Simulation summary

Crystal	Symmetry	Case	Method	Result	measured
InGa3O6	P21/c	-	r2SCAN	calculated minimum direct band gap 2.61 eV	In0.5Ga1.5O3 (alloy, monoclinic beta-Ga2O3 type (dominant), C2/m): band gap 4.55 eV (film)
O4Ru2Sr	I41/amd	double counting: following, bands: pbesol, kelvin: 600	PBEsol+DMFT at 600 K, paramagnetic	Eg (DMFT, paramagnetic) 0.0 eV; DMFT mass enhancement 2.16; linear specific-heat coefficient γ (DMFT, per f.u.) 23.0 mJ/(mol K²); largest persistent on-site moment along one axis in the paramagnetic DMFT solution 0.54 μ_B; maximum DMFT instantaneous local moment √⟨m_z²⟩ 1.39 μ_B	-
C18Os8Ta21	P-1	NSP calculation	r2SCAN	shear modulus 132 GPa; E-modulus 351 GPa	-
Cr2Se2IBr	P3m1	-	r²SCAN+rVV10	heat of formation -0.8 eV atom⁻¹	-
Mn4TiN4	P-43m	-	r2SCAN	mass per unit volume 5.12 g/cm3; atomization energy per atom 4.69 eV atom⁻¹; N(EF) 0.021 per eV per atom	-
La6O10	C2/m	-	r2SCAN	calculated minimum direct band gap 4.41 eV	-
Be2Mn9Nb6Zr2 (10-14)	P-6m2	-	r2SCAN	specific surface energy 2.2 J m⁻²	-
Ba5Sb3	P63/mcm	-	HSE06	calculated energy gap 0.3 eV	-
AlNiS4Sc	P2/c	-	r²SCAN+rVV10	atomic volume 18 A^3/atom	-
YMn2Cm2O4NCl2	P-4m2	-	HSE06	HSE06-calculated average altermagnetic (AM) splitting of opposite-spin bands 0.070 eV	-
Cd2Mn3O8	C2/m	-	r2SCAN	mass per unit volume 5.90 g/cm3; ΔE vs. competing phases -39 meV atom⁻¹; atomization energy per atom 4.51 eV atom⁻¹	-
P4S3	R3m	-	HSE06	calculated energy gap 3.2 eV	-
TaMoO	C2	-	r2SCAN	atomic volume 14 A^3/atom	-
B2O6SiV	R-3	-	r²SCAN+U	net magnetization 0.0 μB per atom	-
Mn3Ir4	R3	-	r2SCAN	shear modulus 127 GPa; E-modulus 318 GPa	-
MoSe5Sn	P1	-	r²SCAN+rVV10	heat of formation -0.5 eV atom⁻¹	-